Simulation summary

Crystal; Symmetry; System; measured; Method; Remark; Result
BaCaSr4In2O2; I4/mmm; +3.38% shear strain between [001] and [100]; -; DFT-HSE06; -; "density of states within about 0.2 eV of the Fermi level 0.523 states/eV per atom; energy relative to the unstrained cell 3.709 meV/atom; shear stress 1.238 GPa"
ordered Rh2NiAl0.5In2.5; I4/mmm; -; -; MACE-MPA-0 (machine-learned potential); -; volume 16.0 Å³ per atom
Ta2CuAgAl2; C2/m; -; -; DFT-HSE06; -; "density of states within about 0.4 eV of the Fermi level 0.401 states/eV per atom; energy of mixing from TaCuAl and TaAgAl in the Imma structure 5.357 meV/atom"
ordered Cs0.5Rb0.5NaZrO3; Amm2; -; -; r²SCAN+D3(BJ); doubtful: it includes the strain energy of another functional's geometry; energy of formation -2.75 eV per atom
B3 magnesium telluride; -; +2.4% [001] uniaxial strain; unstrained MgTe (F-43m): band gap = 3.5 eV (quoted in the Experimental column of Table 1); DFT-HSE06; -; calculated band gap 3.19 eV
Rb2MnCl5Br; I4mm; -; -; SevenNet-l3i5 (machine-learned potential); -; lowest optical phonon at the zone centre (negative if imaginary) 38.21 cm⁻¹
Zn2SiO4; Cmmm; -; Zn2SiO4 (willemite, R-3): band gap = 5.4 eV; PBE0; -; calculated smallest direct gap 4.550 eV
Ba3Lu4O9; R32; shear strain of +3.6% between the [11-20] and [1-100] directions; -; DFT-r2SCAN; without LO-TO splitting; top optical phonon 691 cm⁻¹
ordered In0.25Ga0.25Al0.5N; Amm2; -1.5% (001) biaxial strain; -; DFT-HSE06; -; calculated band gap 2.92 eV
NbWRuC3; Amm2; -; -; MS-B86bl; -; density of states within about 0.2 eV of the Fermi level 0.274 states/eV per atom
LaSc5O9; Cm; -2.4% [010] uniaxial strain; -; DFT-PBEsol; -; calculated band gap 3.04 eV
ordered In0.5Al0.5P0.5Sb0.5; Pmm2; -; -; r²SCAN+D4; -; calculated smallest direct gap 0.641 eV
ordered Ga0.5Sc0.5N; C2/m; -; -; r²SCAN+SOC; -; volume 10.5 Å³ per atom
ordered In0.5Al0.5P; Pmm2; -; In0.5Al0.5P (zincblende random alloy, F-43m): smallest direct gap = 2.6 eV (film, low-temperature optical absorption); DD-RSH-CAM; -; calculated smallest direct gap 2.188 eV
SnI3; C2/m; -; -; r²SCAN+D3(BJ); -; lowest optical phonon at the zone centre (negative if imaginary) 17.30 cm⁻¹
NbPt; Amm2; -; -; SCAN+rVV10; -; volume 16.1 Å³ per atom
LaTiBN; P4/nmm; -; -; DFT-r2SCAN; -; calculated band gap 0.00 eV
Sr4Ir2Pt2C3N; Fmmm; -; -; DFT-PBEsol; -; bulk modulus 105 GPa
ordered Si0.25Ge0.75TeI; P1; -; -; r²SCAN+D3(BJ); -; mean electron mass 0.14 electron masses
Ta2W2Cu; I4/mmm; -; -; DFT-PBEsol; -; resistivity at 300 K 28.7 μΩ cm
Si6CSn3Ge2; C2; -; -; PET-OMAD-S (machine-learned potential); -; "transverse speed of sound in a polycrystal 2.938 km/s; elastic Debye temperature 351.6 K"
Hf5ZrC2; C2/m; -; -; optB88-vdW; doubtful: it includes the strain energy of another functional's geometry; energy of mixing from Zr3C and Hf3C in the Immm structure 4.396 meV/atom
CoNi5; Cmmm; -; -; EAM (force field); without LO-TO splitting; top optical phonon 319 cm⁻¹
TaMoVCrC2; P4mm; +2% [110] uniaxial strain; -; DFT-r2SCAN; without LO-TO splitting; top optical phonon 714 cm⁻¹